How well do first-principles methods describe C6H12MnN8O4 (P-1)?

Volume
- experiment: 10.08 Å³/atom (293 K, diffraction)
- calculated, r2SCAN+rVV10: 9.54 Å³/atom